Computed values

At the PET-OMat-S (machine-learned potential) level, MoW5 in Cmmm ([100] axis strained uniaxially by -2%) shows a volume of 16.0 Å³/atom. According to GGA-PBEsol, ordered Ta0.5Nb0.5B in Pm has a volume of 11.1 Å³/atom. According to LDA, In3Ag3Mg2 in P-6m2 (-2.4% isotropic strain within the (0001) plane) has a volume of 18.6 Å³/atom. According to rev-vdW-DF2, MoTaS4 in P-6m2 (-0.75% isotropic strain within the (0001) plane) has a volume of 18.4 Å³/atom. According to GGA-PBE, FeCsS2 in Immm (remark: doubtful: it relaxed to a cell whose proportions differ from the given one's by over 8%) has a volume of 29.8 Å³/atom. Experiment gives it a volume of 28.79 Å³/atom (diffraction). At the r2SCAN+D3(BJ) level, CuPt-ordered GaP0.5As0.5 shows a volume of 21.2 Å³/atom. At the GGA-PBEsol level, AuCuAl4 in Cccm (-2.4% uniaxial strain along [100]) shows a volume of 15.6 Å³/atom. At the PET-OMat-S (machine-learned potential) level, SiGe2N4 in P21/m (+3% isotropic strain within the (010) plane) shows a volume of 12.6 Å³/atom. According to PET-OMat-S (machine-learned potential), VZr2TiSi4 in Pmm2 has a volume of 16.1 Å³/atom. At the r²SCAN level, ordered Sc0.6Al0.4N in C2/m shows a volume of 10.3 Å³/atom. According to GGA-PBE, Zn3Se2Te in Imm2 has a volume of 25.4 Å³/atom. According to SCAN, NiPtRu2 in P3m1 has a volume of 13.1 Å³/atom. According to GGA-PBE, Zr6RhCo6In16 in Fm-3m has a volume of 19.3 Å³/atom. According to GGA-PBE, Ni8Pb2Sb in P4/mmm has a volume of 14.3 Å³/atom. At the LDA level, TaGeSi in P4mm shows a volume of 14.9 Å³/atom. According to rigid-ion Morse (force field), SnTiCaSrO6 in Pmmm (at p = 2.5 GPa) has a volume of 12.3 Å³/atom.